{"formula": "tetragonal BaSrTi2O6", "sg": "P4/mmm", "case": "lattice fixed to that of BaSrHf2O6", "xc": "LDA+U", "average electron effective mass [m₀]": 0.67}
{"formula": "monoclinic Ni2TiO5", "sg": "C2/c", "xc": "PBE+U", "magnetic moment per atom [μB per atom]": 0.25}
{"formula": "Mo6FeSe8", "sg": "R-3", "xc": "GGA-PBEsol", "crystallographic density Dx [g/cm³]": 7.354, "mean nearest-neighbour (NN) spacing [Å]": 2.494, "lattice parameter a [Å]": 9.471, "unit-cell edge length c [Å]": 11.02, "average distance from the Fe site to its 2 nearest neighbors [Å]": 2.376}
{"formula": "monoclinic CrVCN", "sg": "Cm", "xc": "revTPSS", "remark": "not the ground state", "magnetic moment per atom [μB per atom]": 0.00}
{"formula": "wurtzite BeS", "xc": "GGA-PBE", "remark": "without LO-TO splitting", "maximum zone-center phonon frequency (no LO-TO splitting) [cm⁻¹]": 595}
{"formula": "tetragonal HgZn2Sn3P6", "sg": "P-4m2", "case": "-1% equibiaxial strain in (110)", "xc": "PW91", "V/N [Å3/atom]": 24.4}
{"formula": "NiSbS3", "case": "sheet", "xc": "HSEsol", "remark": "doubtful: a missing or small moment may come from starting with too little spin, or none", "conduction band minimum below the vacuum level [eV]": 4.67}
{"formula": "B2 RhAl", "sg": "Pm-3m", "xc": "GGA-PBEsol", "lattice parameter a [Å]": 2.972, "crystallographic density Dx [g/cm³]": 8.213, "mean nearest-neighbour (NN) spacing [Å]": 2.574, "shortest Rh nearest-neighbour distance [Å]": 2.574, "distance from Rh to its farthest first-shell neighbor [Å]": 2.574, "measured": "a = 2.981 Å (B2), density = 8.1 g/cm³ (X-ray)"}
{"formula": "cubic Pb4Se3S", "sg": "Pm-3m", "xc": "CHGNet 0.3.0 (machine-learned potential)", "lowest zone-centre optic mode frequency (negative when imaginary) [cm⁻¹]": -50.11}
{"formula": "AlGaMgS4", "case": "two-dimensional crystal", "xc": "WC", "remark": "doubtful: it includes the strain energy of another functional's geometry", "E_form [eV per atom]": -0.88}
{"formula": "orthorhombic LiC", "sg": "Immm", "xc": "HSE06@PBE", "calculated Eg^dir [eV]": 4.534}
{"formula": "monoclinic Na2SnCPO7", "sg": "P21/m", "case": "lattice fixed to that of Na2SnCAsO7", "xc": "GGA-PBEsol", "density of states within about 0.4 eV of the Fermi energy [states/eV per atom]": 0.169}
{"formula": "Ti3VC2N2", "sg": "Cm", "case": "-2.4% biaxial strain in the (001) plane", "xc": "GGA-PBEsol", "distance from V to its farthest first-shell neighbor [Å]": 2.153, "strain perpendicular to the (001) plane [%]": 1.375}
{"formula": "trigonal GaAlN2", "sg": "P3m1", "case": "+0.5% equibiaxial strain in (0001)", "xc": "GGA-PBEsol", "V/N [Å3/atom]": 11.0}
{"formula": "Heusler Ni2MgIn", "xc": "r²SCAN", "density of states within about 0.2 eV of the Fermi energy [states/eV per atom]": 0.574, "Fermi velocity averaged over the Fermi surface [10⁵ m/s]": 5.923}
{"formula": "rhombohedral Hf3Sn3N8", "sg": "R-3m", "case": "-1% equibiaxial strain in (11-20)", "xc": "GGA-PBEsol", "V/N [Å3/atom]": 13.0}
{"formula": "rhombohedral Cd5SSe2Te2", "sg": "R3m", "xc": "Stillinger-Weber (force field)", "bulk modulus B [GPa]": 49}
{"formula": "rhombohedral ScInGa2O6", "sg": "R3", "case": "+1.6% equibiaxial strain in (0001)", "xc": "GGA-PBE", "lowest zone-centre optic mode frequency (negative when imaginary) [cm⁻¹]": 130.2, "average ε∞": 4.816, "polarization-averaged long-wavelength refractive index": 2.195, "optical birefringence (extraordinary minus ordinary)": -0.091}
{"formula": "hexagonal WMoS4", "sg": "P-6m2", "case": "-1.2% equibiaxial strain in (0001)", "xc": "r²SCAN", "orientationally averaged effective hole mass (harmonic average) [m₀]": 0.699}
{"formula": "1T-TiSe2", "sg": "P-3m1", "xc": "PBE+D3(BJ)", "E_form [eV per atom]": -1.12}
{"formula": "monoclinic TiSi2O6", "sg": "C2", "xc": "WC", "remark": "doubtful: it includes the strain energy of another functional's geometry", "E_form [eV per atom]": -2.84}
{"formula": "rock salt WN", "xc": "GGA-PBE", "density of states within about 0.2 eV of the Fermi energy [states/eV per atom]": 0.668, "total energy per atom referenced to the wurtzite (B4) structure [meV atom⁻¹]": 402.7}
{"formula": "LiMg2Zn", "sg": "Fm-3m", "case": "on the lattice of LiMg2Hg", "xc": "PBE+D3(BJ)", "density of states within about 0.2 eV of the Fermi energy [states/eV per atom]": 0.260, "Fermi velocity averaged over the Fermi surface [10⁵ m/s]": 10.90}
{"formula": "tetragonal LaCuOSe", "sg": "P4/nmm", "case": "-0.8% equibiaxial strain in (001)", "xc": "GGA-PBEsol", "lattice parameter a [Å]": 3.985, "unit-cell edge length c [Å]": 8.725, "crystallographic density Dx [g/cm³]": 7.131, "mean nearest-neighbour (NN) spacing [Å]": 2.415, "shortest Cu nearest-neighbour distance [Å]": 2.480, "distance from Cu to its farthest first-shell neighbor [Å]": 2.480, "measured": "unstrained LaCuOSe (P4/nmm): a = 4.067, c = 8.797 Å (diffraction)"}